SrAl2ZrO6 [R32]; PBE; volume 10.5 Å³/atom
L12 NbZn$_{3}$ [Pm$\bar{3}$m]; LAK; density of states within about 0.2 eV of the Fermi level 0.344 states/eV per atom; mean Fermi velocity 5.515 10⁵ m/s
Li5SbO5 [C2/m]; r²SCAN; mean electron effective mass 0.57 m_e
A15 V3Ga [Pm-3n]; PBE; density of states within about 0.2 eV of the Fermi level 1.803 states/eV per atom; spin polarisation near the Fermi level -2.31 %; largest spin moment on one atom 0.149 μB
WMo$_{3}$STe$_{7}$ [Pm]; r²SCAN+D3(BJ); density of states within about 0.4 eV of the Fermi level 0.282 states/eV per atom
Sn4GeS5Se5 [P3m1], -4.5% biaxial strain in the (0001) plane, other dimensions held; PBEsol+D3; computed band gap 0.00 eV
half-Heusler LuPtBi [F-43m]; RPBE+U; volume 25.3 Å³/atom
NbP [I4$_{1}$md], +3% [001] uniaxial strain, lateral dimensions fixed; LDA; computed band gap 0.00 eV; vs measured: unstrained NbP (I41md): band gap 0 eV (a metal, no gap)
FeWO$_{3}$F$_{2}$ [Cmcm]; PBE+U; largest spin moment on one atom 3.760 μB
wurtzite MgS [P6$_{3}$mc]; PBE0; computed smallest direct gap 5.154 eV
WReSe$_{4}$ [P$\bar{6}$m2]; PBE+D3(BJ); formation energy -0.32 eV/atom
EuPdCdCu [F$\bar{4}$3m]; PBEsol; formation energy -0.28 eV/atom
ScInN$_{2}$ [P3m1]; PBE; mean electron effective mass 0.55 m_e
YPbAsI$_{2}$ [P$\bar{6}$m2]; rVV10; lattice constant a 4.645 Å; lattice constant c 11.95 Å; density 4.645 g/cm³; mean distance to the nearest neighbour 3.095 Å
WMo$_{2}$VS$_{8}$ [Imm2], (010)-plane biaxial strain: -3.6%; r²SCAN; density of states within about 0.4 eV of the Fermi level 0.235 states/eV per atom
Ga$_{6}$Se$_{7}$ [P2$_{1}$/m]; PBEsol (remark: doubtful); shortest distance from Se to its first shell of neighbours 2.478 Å; longest distance from Se to its first shell of neighbours 2.766 Å